DFT results

According to r2SCAN+rVV10, KScTe2 (space group I4/mcm) has an atomic volume of 34.6 Å^3/atom.
According to optB86b-vdW, SbSiTe3 (space group R-3) has an atomic volume of 32.1 Å^3/atom.
According to DFT (r2SCAN), silicon diselenide (space group I-42d) has an atomic volume of 26.5 Å^3/atom. Experiment gives SiSe2 (Ibam) a volume of 28.28 Å³/atom (diffraction).
At the DFT (r2SCAN) level, ZnSnS2 (space group Pnma) shows an atomic volume of 22.9 Å^3/atom.
According to r2SCAN+rVV10, AlFe3Pt2 (space group Cmmm) has an atomic volume of 13.4 Å^3/atom.
At the DFT (r2SCAN) level, MgV2CN2 (space group P-3m1) shows an atomic volume of 9.0 Å^3/atom.
According to r2SCAN+rVV10, Cs6Pd5Se12 (space group P-1) has an atomic volume of 32.3 Å^3/atom.
At the DFT (r2SCAN) level, CsCu3Se4Ti (space group P21/m) shows an atomic volume of 25.0 Å^3/atom.
According to rev-vdW-DF2, RbLiSnO2 (space group C2/m) has an atomic volume of 18.9 Å^3/atom.
According to DFT (PBE), NbV2 (space group Fd-3m) has an atomic volume of 15.2 Å^3/atom.
According to DFT (r2SCAN), lithium nitride hydride (space group P3m1) has an atomic volume of 11.0 Å^3/atom. As measured, Li4NH (I41/a) has a volume of 9.79 Å³/atom (293 K, diffraction).
According to DFT (PBEsol), Hf2Mg3Zr (space group P-3m1) has an atomic volume of 22.1 Å^3/atom.
At the r2SCAN+U level, CrLiNi2O4 (space group P2/m) shows an atomic volume of 8.8 Å^3/atom.
At the r2SCAN+D4 level, ClNSi (space group Pmmn) shows an atomic volume of 14.0 Å^3/atom.
According to DFT (PBE), Sr3PbN (space group Pm-3m) has an atomic volume of 29.5 Å^3/atom.
At the r2SCAN+rVV10 level, AgGaSeTe (space group Pna21) shows an atomic volume of 27.3 Å^3/atom.
At the r2SCAN+rVV10 level, BrPdTe (space group P42/mmc) shows an atomic volume of 26.6 Å^3/atom.
According to DFT (r2SCAN), Hg2O7Ta2 (space group Imma) has an atomic volume of 13.1 Å^3/atom.
According to DFT (r2SCAN), Ti3Mo3Sn2B (space group P-62m) has an atomic volume of 16.3 Å^3/atom.
At the DFT (r2SCAN) level, F2NbS2 (space group P-1) shows an atomic volume of 17.5 Å^3/atom.
At the DFT (r2SCAN) level, LaCuO3 (space group R-3c) shows an atomic volume of 11.5 Å^3/atom. In experiments on LaCuO3 (R-3c), the volume is 11.54 Å³/atom (diffraction).
According to r2SCAN+rVV10, Li4MoO5 (space group Cc) has an atomic volume of 8.6 Å^3/atom. As measured, Li4MoO5 (P-1) has a volume of 8.91 Å³/atom (diffraction).
At the DFT (r2SCAN) level, Lu2NbOs2Ru (space group P4/mmm) shows an atomic volume of 17.4 Å^3/atom.
At the DFT (r2SCAN) level, thallium(I) perrhenate (space group I41/amd) shows an atomic volume of 20.9 Å^3/atom. As measured, TlReO4 (P21/c) has a volume of 18.22 Å³/atom (diffraction).
According to DFT (r2SCAN), Al3MgRh4 (space group P4/mmm) has an atomic volume of 13.5 Å^3/atom.
According to hybrid DFT (HSE06), ZnBe4S5 (space group P21) has an atomic volume of 15.3 Å^3/atom.
At the r2SCAN+rVV10 level, K4H2Cl (space group R-3m) shows an atomic volume of 30.9 Å^3/atom.
At the hybrid DFT (HSE06) level, zinc(II) sulfide (space group P42/mnm) shows an atomic volume of 21.0 Å^3/atom. Measurements on ZnS (P63mc) find a volume of 19.81 Å³/atom (diffraction).
According to rev-vdW-DF2, HfBe2H2 (space group P6/mmm) has an atomic volume of 8.0 Å^3/atom.
According to hybrid DFT (HSE06), Cl3Rb (space group Pnma) has an atomic volume of 32.3 Å^3/atom.
According to DFT (r2SCAN), CaH4O2Y2 (space group I4/mmm) has an atomic volume of 13.2 Å^3/atom.
According to DFT (r2SCAN), Na3Sm2Tl4 (space group I4/mmm) has an atomic volume of 28.0 Å^3/atom.